First-principles data

r2SCAN gives YCd2SbO6 [R3] a lowest optical phonon at the zone centre (negative if imaginary) of 89.42 cm⁻¹. SevenNet-l3i5 (machine-learned potential) gives NbRu₃ [P6₃/mmc] (on the lattice of VRu3) a lowest optical phonon at the zone centre (negative if imaginary) of 73.41 cm⁻¹. r²SCAN+D3(BJ) gives C2H3CuClN [P21/m] a lowest optical phonon at the zone centre (negative if imaginary) of 21.10 cm⁻¹. PBEsol gives WTaRuNi [Pmmm] a lowest optical phonon at the zone centre (negative if imaginary) of 101.6 cm⁻¹, an electron-phonon coupling constant λ of 0.486 and an electrons' mean free path at 300 K of 6.068 nm. PBEsol gives Na₂BiInSe₄ [P2/m] a lowest optical phonon at the zone centre (negative if imaginary) of 47.36 cm⁻¹. r2SCAN gives herzenbergite (SnS) a lowest optical phonon at the zone centre (negative if imaginary) of 39.00 cm⁻¹, a mean lattice thermal conductivity at 300 K of 2.655 W/(m K) and a mean lattice thermal conductivity at 300 K with a single isotope of each element of 2.727 W/(m K). Experimentally, SnS (Pnma) has a thermal conductivity of 1.918 W/(m K) (polycrystal, 99% dense, 323 K, total conductivity from thermal diffusivity). PET-OMat-S (machine-learned potential) gives Hf₄AuC₂As [P-6m2] a lowest optical phonon at the zone centre (negative if imaginary) of 57.23 cm⁻¹. PBEsol gives RuCoPbO6 [P312] (at 2 GPa) a lowest optical phonon at the zone centre (negative if imaginary) of 69.19 cm⁻¹. SevenNet-l3i5 (machine-learned potential) predicts that AgCuCdSiTe₄ [I-4] (+1% biaxial strain in the (110) plane) has a lowest optical phonon at the zone centre (negative if imaginary) of 34.91 cm⁻¹. PET-OMat-S (machine-learned potential) gives In2Al3P2Sb3 [R3m] a lowest optical phonon at the zone centre (negative if imaginary) of 31.22 cm⁻¹. vdW-DF-cx gives SrLaAsS [R3m] a lowest optical phonon at the zone centre (negative if imaginary) of 103.1 cm⁻¹. PBEsol gives RhIn₂ [Fm-3m] a lowest optical phonon at the zone centre (negative if imaginary) of 144.2 cm⁻¹.